When Cr_Ni in trirutile-type nickel tantalate (12.5% Cr substitution) is calculated with PBEsol, the total spin moment per cell is 16 μB and the max. atomic spin moment m_s is 2.471 μB.
When neutral Se_S (site 1 of 2) in Cd4SSe3 [Pm, monoclinic] (32-atom supercell, elemental reference states) is calculated with HSE06, the formation energy is 0.02 eV.
We ran SCAN+rVV10 on Ta_W in WAl5 [P6322, hexagonal] (1 of 6 replaced) (remark: doubtful: it includes the strain energy of another functional's geometry) and found that its substitution energy E_sub is -0.30 eV.
We ran r2SCAN on MnIr5Sn6 [P321] (far pair) and found that its shortest Mn–Mn distance is 4.932 Å.
When W4ReS9Te [Cm, monoclinic] is calculated with mBEEF (remark: doubtful: it includes the strain energy of another functional's geometry), the heat of formation is -0.55 eV/atom.
When the (001) surface of B-ditantalum pentoxide (film 8.0 angstroms in thickness) is calculated with rMGGAC, the EA is 5.24 eV. As measured, Ta2O5 (phase not stated) has an electron affinity of 3.3 eV.
When the (001) surface of Au6Ag2Zn3 [C2/m, monoclinic] (film 10.3 angstroms in thickness) is calculated with optB88-vdW, the near-Fermi-level density of states (DOS, window half-width ≈ 0.2 eV) is 0.284 states/eV per atom.
When neutral V_W (next to 6 S) in WSTe [P-6m2, hexagonal] (24-atom supercell, elemental reference states) is calculated with r2SCAN+D3(BJ), the formation energy is 5.67 eV.
When NbPtGe [Pnma] is calculated with r2SCAN, the a is 6.525 Å, the b is 3.903 Å, the lattice parameter c is 7.553 Å, the ρ is 12.45 g/cc, the mean nearest-neighbour distance is 2.526 Å and the average distance from Pt to its 4 nearest neighbors is 2.493 Å. As measured, it has a = 6.447, b = 3.927, c = 7.502 Å (powder XRD, on the paper's own axes).
When the (11-20) surface of Mg2NiO3 [P-3m1, trigonal] (film 8.9 angstroms in thickness) is calculated with r2SCAN, the ionization energy is 4.22 eV.
We ran PBEsol on Nb3V5 [Cmmm, orthorhombic] (remark: without LO-TO splitting) and found that its highest optical phonon frequency at Γ is 248 1/cm.
When neutral Ti_Ir in MgTiIrRh [F-43m, cubic] (32-atom supercell, elemental reference states) is calculated with PBEsol, the formation energy is 2.68 eV.